First-principles data

Ca₂ZrSnN₄ (P2/m), at 4 GPa; PBEsol (remark: doubtful); static dielectric constant 54.3
Zr₂VB₄ (Immm), -1.2% biaxial strain in the (001) plane; r2SCAN; lattice constant a 3.085 Å; lattice constant b 3.313 Å; lattice constant c 14.92 Å; density 6.025 g/cm³; mean distance to the nearest neighbour 2.033 Å; shortest distance from B to its first shell of neighbours 1.731 Å
NiSn (P63/mmc); HSEsol; lowest optical phonon at the zone centre (negative if imaginary) 141.6 cm⁻¹
V₂Pt₃Zn (P4/mmm); PET-OMAD-S (machine-learned potential); formation energy -0.57 eV per atom
WPtCu (P4/nmm); WC; density of states within about 0.2 eV of the Fermi level 0.482 states/eV per atom
calcite-type GaBO3 (R-3c), -1.6% uniaxial strain along [0001]; PBEsol; energy relative to the unstrained cell 1.779 meV/atom; uniaxial stress, positive in tension -3.777 GPa
2H-WSe₂, at 1.5 GPa; r2SCAN+D3(BJ); volume 19.9 Å³ per atom [experiment: WSe2 (P63/mmc) at ambient pressure: volume 20.26 Å³/atom (diffraction)]
HfZr3Pd6Ag2 (I4mm); PBEsol; volume 17.1 Å³ per atom
Ag₃Mg₂BiO₆ (C2/m); MACE-MPA-0 (machine-learned potential) (remark: without LO-TO splitting); highest zone-center phonon frequency 559 cm⁻¹
Sr₂Ca₂SbBiO (I4mm), +2% uniaxial strain along [001], other dimensions held; r2SCAN (remark: doubtful); static dielectric constant 20.6
Mg4LaAg (P4/mmm); SCAN+rVV10; calculated band gap 0.00 eV
NaCuAsO4 (I-4); PBEsol (remark: doubtful); mean electron effective mass 4.81 electron masses
BaZn₃ (P4/mmm); LDA+SOC; density of states within about 0.2 eV of the Fermi level 0.593 states/eV per atom
ordered Mg₀.₂₅Hg₀.₇₅Se (Pm3̄m); MS2 (remark: doubtful: it includes the strain energy of another functional's geometry); formation energy -0.37 eV per atom
BeCd₃SeTe₃ (P3m1); TASK; hole mass (harmonic mean over directions) 0.390 m_e
CdIn₂PbO₆ (R3); LDA; calculated band gap 0.21 eV
La₂RhPd (Amm2); PBEsol; resistivity at 300 K 29.0 μΩ cm
BaZrV2O8 (P-3m1); HISS+SOC; mean electron effective mass 1.06 electron masses
Al₄TiO₈ (C2/m); RS-DDH; calculated band gap 5.27 eV
ordered Hg₀.₄Zn₀.₆S₀.₄Se₀.₆ (R3m), on the lattice of Cd2Zn3S2Se3; PBEsol; lowest optical phonon at the zone centre (negative if imaginary) 20.34 cm⁻¹
Ru2O3 (C2/c), on the lattice of Nb2O3; PBEsol+DMFT; largest lasting moment of a d shell in the paramagnet 0.267 μB; largest instantaneous moment of a d shell 1.486 μB; mass enhancement of the quasiparticles 1.337
Na₂H₂SSe (Pm); SevenNet-l3i5 (machine-learned potential) (remark: doubtful: it relaxed to a cell whose proportions differ from the given one's by over 8%); volume 19.3 Å³ per atom
Ga₄BSb₅ (R3m); PBEsol; density of states within about 0.2 eV of the Fermi level 0.040 states/eV per atom; shear modulus (Hill average) 34.09 GPa; Young's modulus (Hill average) 85.43 GPa; elastic constant C11 104.0 GPa; elastic constant C12 35.33 GPa; elastic constant C13 29.18 GPa
wolframite-type ScNbO₄; HSE06; calculated band gap 5.13 eV [experiment: band gap 4.8 eV (monoclinic wolframite-type, powder, UV-vis diffuse reflectance)]
Mg₂V₃O₈ (P6₃mc); vdW-DF-cx; largest spin moment on one atom 0.921 μB
Hf2Pt3 (I4/mmm); AM05; formation energy -1.10 eV per atom
Ag₂FeSiS₄ (Fmm2); vdW-DF-C09 (remark: doubtful: the gap is so narrow that the bands may be crossed or inverted); calculated band gap 0.09 eV
Ca4SeSF4 (C2/m); LDA (remark: doubtful: it includes the strain energy of another functional's geometry); energy of mixing from Ca2SF2 and Ca2SeF2 in the P-3m1 structure 4.127 meV/atom
FeNi2S4 (C2/m); SevenNet-0 (machine-learned potential) (remark: doubtful: it relaxed to a cell whose proportions differ from the given one's by over 8%); volume 14.1 Å³ per atom [experiment: FeNi2S4 (Fd-3m): volume 15.14 Å³/atom (diffraction)]
Ca₄AsBiO (I4mm); PET-OMat-S+D3(BJ) (machine-learned potential) (remark: without LO-TO splitting); highest zone-center phonon frequency 380 cm⁻¹
Cd₂Gd₂NiPtGe₄ (C222); PBEsol; net magnetic moment 1.39 μB per atom
La2PTe (R-3m), on the lattice of La2AsTe; HSE06; calculated band gap 0.00 eV